First-principles data

PBEsol+D3(BJ) predicts that tetragonal sodium tetrahydroaluminate has a volume of 10.3 Å³ per atom. Experimentally, it has a volume of 11.92 Å³/atom (diffraction).
PBE gives alpha-zinc aluminum sulfide a computed smallest direct gap of 2.507 eV.